DFT results

We ran HSE06 on UCo2Ni2Sn (Imm2) ((1,1) superlattice) (remark: doubtful: it includes the strain energy of another functional's geometry) and found that its formation energy is 0.10 eV/atom.
We ran HSE06 on Fe3Si (Pm-3n) (remark: doubtful) and found that its formation energy is -0.21 eV/atom. As measured, Fe3Si (Fm-3m) has a formation enthalpy of -103.2 kJ/mol, or -0.2674 eV/atom (298 K, calorimetry by Sommer).
When CsSrSb (P4/nmm) is calculated with PBEsol, the formation energy is -0.81 eV/atom.
We ran mBEEF on NbAs (I4_1md) (remark: doubtful: it includes the strain energy of another functional's geometry) and found that its formation energy is -0.74 eV/atom.
We ran SCAN+rVV10 on ordered V2In0.5Ga0.5C (P-3m1) ((2,2) superlattice) (remark: doubtful: it includes the strain energy of another functional's geometry) and found that its formation energy is -0.53 eV/atom.
When InAl2PSb2 (Imm2) is calculated with PET-OMat-S (machine-learned potential), the formation energy is -0.23 eV/atom.
We ran TPSS on CaFe2Ni3 (P6/mmm) (remark: doubtful: it includes the strain energy of another functional's geometry) and found that its formation energy is 0.03 eV/atom.
We ran r2SCAN on ScNi4Zn (F-43m) and found that its formation energy is -0.39 eV/atom.